Crystal  Space group  System  Functional  Remark  Result  lab value
PdGe (palladium germanide)  No. 194  -  AM05  -  density of states within about 0.2 eV of the Fermi level 0.409 states/eV per atom; mean Fermi velocity 8.153 10⁵ m/s  -
ordered Ga₀.₄Al₀.₆Sb  No. 8  -  HSE  -  calculated smallest direct gap 1.540 eV  -
ZrNbC (zirconium niobium carbide)  No. 164  pressure: 2.5 GPa  r²SCAN  -  volume 15.4 Å³ per atom  -
AgH₄C₂N₃Se₂  No. 14  with the lattice vectors of AgH₄C₂N₃S₂  revPBE0  -  calculated smallest direct gap 3.812 eV  -
Zn₅CdSnO₈ (zinc cadmium tin oxide)  No. 71  -  HSE  -  calculated band gap 2.17 eV  -
CoNi₂Ge (cobalt nickel germanide)  No. 123  -  optB88-vdW+SOC  -  density of states within about 0.2 eV of the Fermi level 0.877 states/eV per atom; largest spin moment on one atom 0.585 μB; largest orbital moment on one atom, in size 0.047 μB  -
Cs2SiF6  Fm-3m  +2% biaxial strain in the (111) plane  HSE  -  volume 20.7 Å³ per atom  unstrained Cs2SiF6 (Fm-3m): volume = 19.52 Å³/atom (diffraction)
IrIn2  Fm-3m  -  r²SCAN  -  volume 21.4 Å³ per atom  -
InGaTa2O8  Cm  -  MACE-MPA-0 (machine-learned potential)  -  volume 13.9 Å³ per atom  -
Cs₂CuMnI₅Cl  No. 42  spin spiral, turn angle 120°  PBEsol+U  -  net magnetic moment 0.00 μB per atom  -
ordered In₀.₂₅Al₀.₇₅S  No. 186  -  DFT-LDA  -  calculated smallest direct gap 2.043 eV  -
Cr₂Ru intermetallic  No. 227  -  SCAN  -  density of states within about 0.2 eV of the Fermi level 0.730 states/eV per atom  -
CsRbCaFeH₆  No. 156  -  HSE  -  calculated smallest direct gap 2.267 eV; shear modulus (Hill average) 10.85 GPa; Young's modulus (Hill average) 26.79 GPa; elastic constant C11 28.25 GPa; elastic constant C12 9.55 GPa; elastic constant C13 1.42 GPa  -
rocksaline MgMoN₂  -  under +4.5% shear between [11-20] and [0001]  r²SCAN  -  onset of strong absorption (10 per μm) 2.228 eV; reflectance at 589 nm 37.53 %; refractive index at 589 nm 4.144; extinction coefficient at 589 nm 0.274; refractive index at 193 nm 2.425; extinction coefficient at 193 nm 2.068  -
Sb₄Te₃  No. 166  -  r²SCAN  -  lattice constant a 4.316 Å; lattice constant c 43.40 Å; density 6.190 g/cm³; mean distance to the nearest neighbour 3.009 Å; shortest distance from Sb to its first shell of neighbours 2.922 Å; longest distance from Sb to its first shell of neighbours 3.182 Å  a = 4.26, c = 41.55 Å (laitakarite type)
Sn₂GeSeTe₂  No. 156  -  HLE17  -  hole mass (harmonic mean over directions) 0.332 m_e  -
Ag₂CoSnS₄ (silver cobalt tin sulfide)  No. 121  -  MS-PBEl  doubtful: it includes the strain energy of another functional's geometry  formation energy -0.21 eV per atom  -
LaAu4In3  P4/mmm  -  GGA-PBEsol  -  volume 23.0 Å³ per atom  -
Na₂Nb₂Se₃S  No. 156  -  r²SCAN  -  elastic constant C13 35.08 GPa; elastic constant C33 127.6 GPa; elastic constant C44 41.47 GPa; Poisson's ratio (Hill average) 0.232; longitudinal speed of sound in a polycrystal 5.079 km/s; transverse speed of sound in a polycrystal 3.001 km/s  -
C₃H₃P₇S₃  No. 2  -  rev-vdW-DF2  -  volume 16.7 Å³ per atom  -
Sc₆Te₂S  No. 12  -  DFT-LDA  doubtful: it includes the strain energy of another functional's geometry  formation energy -1.13 eV per atom  -
Sn₂ZrPbO₆ (tin zirconium lead oxide)  No. 99  pressure: 2.5 GPa  HSE  -  volume 13.8 Å³ per atom  -
Sc₂Si₄O₁₁  No. 2  -  G0W0+BSE  -  binding energy of the lowest direct exciton 1.709 eV; energy of the lowest bright exciton 6.346 eV; refractive index at 589 nm with excitons 1.605  -
K2NaNF6  Fm-3m  -  SevenNet-0 (machine-learned potential)  -  shear modulus (Hill average) 28.17 GPa; Young's modulus (Hill average) 71.61 GPa; elastic constant C11 100.3 GPa; elastic constant C12 27.92 GPa; elastic constant C44 23.80 GPa; Poisson's ratio (Hill average) 0.271  -